Calculated properties

Compound	Space group	expt.	Method	Result
Ba$_7$Cu$_3$H$_{17}$	P31c, no. 159	-	r2SCAN	band gap pressure coefficient -14.5 meV/GPa; calculated bandgap volume deformation potential α$_V$ 0.46 eV; calculated derivative of the smallest direct gap with respect to ln V 0.13 eV; bulk modulus (K) 32.0 GPa
trirutile V$_2$WO$_6$	-	-	r2SCAN+U	band gap pressure coefficient -10.7 meV/GPa; calculated bandgap volume deformation potential α$_V$ 2.44 eV; calculated derivative of the smallest direct gap with respect to ln V 2.44 eV; relative change in magnetic moment per unit volumetric strain, (dM/M)/(dV/V) 0.29; bulk modulus (K) 227 GPa
ordered ZnGe$_{0.5}$Si$_{0.5}$As$_2$	I$\bar{4}$, no. 82	-	r2SCAN	band gap pressure coefficient 36.1 meV/GPa; calculated bandgap volume deformation potential α$_V$ -2.64 eV; calculated derivative of the smallest direct gap with respect to ln V -6.69 eV; bulk modulus (K) 73.3 GPa
sodium metagermanate (Na$_2$GeO$_3$)	Cmc2$_1$, no. 36	-	r2SCAN	band gap pressure coefficient 57.4 meV/GPa; calculated bandgap volume deformation potential α$_V$ -3.44 eV; bulk modulus (K) 60.0 GPa
KMgH3	Pm-3m	-	r2SCAN	band gap pressure coefficient 98.5 meV/GPa; calculated bandgap volume deformation potential α$_V$ -3.70 eV; calculated derivative of the smallest direct gap with respect to ln V -5.37 eV; bulk modulus (K) 37.5 GPa
C24H24I2S2Si2	P-1	-	r2SCAN+rVV10	band gap pressure coefficient -207 meV/GPa; calculated bandgap volume deformation potential α$_V$ 2.12 eV; calculated derivative of the smallest direct gap with respect to ln V -1.35 eV; bulk modulus (K) 10.3 GPa
C$_8$H$_8$Cl$_2$O$_4$S	P$\bar{1}$, no. 2	-	r2SCAN+rVV10	band gap pressure coefficient -38.6 meV/GPa; calculated bandgap volume deformation potential α$_V$ 0.48 eV; calculated derivative of the smallest direct gap with respect to ln V 0.41 eV; bulk modulus (K) 12.5 GPa
barium yttrium ruthenium oxide (Ba$_2$YRuO$_6$)	Fm$\bar{3}$m, no. 225	-	r2SCAN	band gap pressure coefficient -9.1 meV/GPa; calculated bandgap volume deformation potential α$_V$ 1.36 eV; calculated derivative of the smallest direct gap with respect to ln V 1.15 eV; relative change in magnetic moment per unit volumetric strain, (dM/M)/(dV/V) 0.15; bulk modulus (K) 149 GPa
YAlGeO$_5$	C2/c, no. 15	-	r2SCAN	band gap pressure coefficient 54.6 meV/GPa; calculated bandgap volume deformation potential α$_V$ -7.61 eV; calculated derivative of the smallest direct gap with respect to ln V -7.47 eV; bulk modulus (K) 140 GPa
antimony tritelluride (Sb$_2$Te$_3$)	C2/m, no. 12	Sb2Te3 (alpha, rhombohedral, R-3m): bulk modulus 36.1 GPa (powder, equation of state from earlier experiments)	r2SCAN+rVV10	band gap pressure coefficient -172 meV/GPa; calculated bandgap volume deformation potential α$_V$ 3.23 eV; calculated derivative of the smallest direct gap with respect to ln V 3.85 eV; bulk modulus (K) 18.8 GPa
LaPS$_4$	P2$_1$/m, no. 11	-	r2SCAN+rVV10	band gap pressure coefficient -199 meV/GPa; calculated bandgap volume deformation potential α$_V$ 3.66 eV; calculated derivative of the smallest direct gap with respect to ln V 3.03 eV; bulk modulus (K) 18.4 GPa
ZnN4H8Cl2	C2/m	-	r2SCAN+rVV10	band gap pressure coefficient 37.4 meV/GPa; calculated bandgap volume deformation potential α$_V$ -1.19 eV; calculated derivative of the smallest direct gap with respect to ln V -1.54 eV; bulk modulus (K) 31.8 GPa
C$_{12}$H$_{12}$CaN$_2$O$_8$	P2$_1$/c, no. 14	-	r2SCAN+rVV10	band gap pressure coefficient -58.0 meV/GPa; calculated bandgap volume deformation potential α$_V$ 1.18 eV; calculated derivative of the smallest direct gap with respect to ln V 1.22 eV; bulk modulus (K) 20.3 GPa
Ca$_2$PN$_3$	Cmce, no. 64	-	r2SCAN	band gap pressure coefficient 24.1 meV/GPa; calculated bandgap volume deformation potential α$_V$ -3.12 eV; calculated derivative of the smallest direct gap with respect to ln V -2.73 eV; bulk modulus (K) 129 GPa
Sr6HfO8	Fm-3m	-	r2SCAN	band gap pressure coefficient 63.8 meV/GPa; calculated bandgap volume deformation potential α$_V$ -5.97 eV; calculated derivative of the smallest direct gap with respect to ln V -5.97 eV; bulk modulus (K) 93.6 GPa
inverse spinel magnesium gallium oxide	Imma, no. 74	MgGa2O4 (spinel, Fd-3m): bulk modulus 192 GPa (single crystal, 298 K, derived from measured elastic stiffnesses)	r2SCAN	band gap pressure coefficient 42.9 meV/GPa; calculated bandgap volume deformation potential α$_V$ -8.43 eV; calculated derivative of the smallest direct gap with respect to ln V -8.42 eV; bulk modulus (K) 197 GPa
C$_5$H$_{16}$CdCl$_2$O$_9$P$_2$	P$\bar{1}$, no. 2	-	r2SCAN+rVV10	band gap pressure coefficient -18.7 meV/GPa; calculated bandgap volume deformation potential α$_V$ 0.26 eV; calculated derivative of the smallest direct gap with respect to ln V 0.38 eV; bulk modulus (K) 13.7 GPa
BiSbO$_3$	Pnnm, no. 58	-	r2SCAN+rVV10	band gap pressure coefficient -57.3 meV/GPa; calculated bandgap volume deformation potential α$_V$ 1.79 eV; calculated derivative of the smallest direct gap with respect to ln V 1.71 eV; bulk modulus (K) 31.3 GPa
kesterite Ag$_2$ZnSnTe$_4$	-	-	r2SCAN+rVV10	band gap pressure coefficient 42.2 meV/GPa; calculated bandgap volume deformation potential α$_V$ -1.97 eV; calculated derivative of the smallest direct gap with respect to ln V -1.97 eV; bulk modulus (K) 46.7 GPa
BaMg$_2$F$_6$	P4/mmm, no. 123	-	r2SCAN	band gap pressure coefficient 66.5 meV/GPa; calculated bandgap volume deformation potential α$_V$ -5.29 eV; calculated derivative of the smallest direct gap with respect to ln V -5.40 eV; bulk modulus (K) 79.6 GPa
PtSnS	P2$_1$3, no. 198	-	r2SCAN	band gap pressure coefficient 9.8 meV/GPa; calculated bandgap volume deformation potential α$_V$ -1.22 eV; calculated derivative of the smallest direct gap with respect to ln V -1.10 eV; bulk modulus (K) 124 GPa
FeOCl	Pmmn	bulk modulus 45 GPa (FeOCl type, 6 K, XRD equation of state)	r2SCAN+U+rVV10	band gap pressure coefficient -20.2 meV/GPa; calculated bandgap volume deformation potential α$_V$ 0.62 eV; calculated derivative of the smallest direct gap with respect to ln V 0.63 eV; relative change in magnetic moment per unit volumetric strain, (dM/M)/(dV/V) 0.03; bulk modulus (K) 30.7 GPa
Sr$_5$CaO$_6$	C2/m, no. 12	-	r2SCAN	band gap pressure coefficient -4.2 meV/GPa; calculated bandgap volume deformation potential α$_V$ 0.40 eV; calculated derivative of the smallest direct gap with respect to ln V 1.11 eV; bulk modulus (K) 96.4 GPa
CuF3	R-3c	-	r2SCAN	band gap pressure coefficient 28.0 meV/GPa; calculated bandgap volume deformation potential α$_V$ -1.23 eV; calculated derivative of the smallest direct gap with respect to ln V -0.57 eV; relative change in magnetic moment per unit volumetric strain, (dM/M)/(dV/V) -0.36; bulk modulus (K) 43.9 GPa